First-principles data

TaHfCr2C2N2 (No. 12)
functional: SevenNet-0 (machine-learned potential)
enthalpy of formation: -0.6 eV per atom

K2H2Te (No. 15)
functional: AM05
remark: doubtful
average electron effective mass: 0.48 m_0

ZnGdAsO (No. 129)
functional: LC-ωPBE
largest atomic spin magnetic moment: 6.810 μ_B

Co5CuTi6 (Cmmm)
functional: PBEsol
distance from Ti to its farthest first-shell neighbor: 2.578 Å

Si5CSn4 (No. 160), -0.5% biaxial strain parallel to (11-20)
functional: LDA
density of states N(E) averaged over approximately EF ± 0.2 eV: 0.078 states/eV per atom

Co3Cu intermetallic (No. 194)
functional: EAM (force field)
C44: 59.51 GPa
Poisson's ratio (Hill): 0.332
longitudinal wave speed cL in a polycrystal: 5.419 km s⁻¹
polycrystalline transverse sound velocity: 2.718 km s⁻¹
Debye temperature ΘD from the average sound velocity: 404.7 K

TaNb2W3Al2 (C2)
functional: AM05
remark: doubtful: it includes the strain energy of another functional's geometry
enthalpy of formation: -0.1 eV per atom

Sc2SmO4Cl (No. 123)
functional: r2SCAN
average volume per atom: 15 Å³ per atom

monoclinic TaBiBa2O6, -1.5% biaxial strain parallel to (010)
functional: WC
theoretical lowest direct band-gap energy E_dir: 2.525 eV
lab value: TaBiBa2O6 (R-3): band gap = 3.2 eV (film, 40 nm, optical absorption)

NbZrW2C4 (niobium zirconium tungsten carbide) (No. 10)
functional: HISS
theoretical VBM–CBM gap: 0.0 eV

ScGeBiTe4, sheet, +3% biaxial strain in its plane
functional: LDA
remark: doubtful
VBM depth below vacuum: 6.0 eV

K3OsS4 (I4/mmm)
functional: HSE06
net magnetic moment μ: 0.1 μB/atom

Y2Hg2In (P4/mbm)
functional: LAK
remark: doubtful: it includes the strain energy of another functional's geometry
enthalpy of formation: -0.3 eV per atom

Hf2Ir2Zn intermetallic (No. 127)
functional: PBEsol
enthalpy of formation: -0.6 eV per atom

UBi2O6 (uranium bismuth oxide) (No. 164), +2% biaxial strain parallel to (0001)
functional: PBEsol+SOC
theoretical VBM–CBM gap: 1.4 eV

IrRhZnGa (F-43m)
functional: LDA
min. optical phonon freq. at Γ (imag. as negative): 168.7 cm^-1